First-principles data

Pt$_{6}$LaSrP$_{2}$ (space group P2/m) / r2SCAN / volume: 18.4 Å³ per atom
FeNi$_{13}$O$_{14}$ (space group C2/m) / r2SCAN+U / volume: 9.2 Å³ per atom
V$_{21}$LuTe$_{22}$Se$_{17}$S$_{3}$ (space group Cm) / r2SCAN / volume: 24.3 Å³ per atom
ScAg3Hg4 (space group Im-3m) / r2SCAN / volume: 20.4 Å³ per atom
ZrAl2Sn (space group I4/mmm) / r2SCAN / volume: 19.1 Å³ per atom
AgBi2Te4 (space group C2/m) / r2SCAN+rVV10 / volume: 31.5 Å³ per atom
In$_{15}$HgO$_{24}$ (space group P1) / r2SCAN / volume: 13.2 Å³ per atom
rhodium (space group P4$_{1}$32) / r2SCAN / volume: 14.1 Å³ per atom [expt.: Rh (Fm-3m): volume = 13.75 Å³/atom (diffraction)]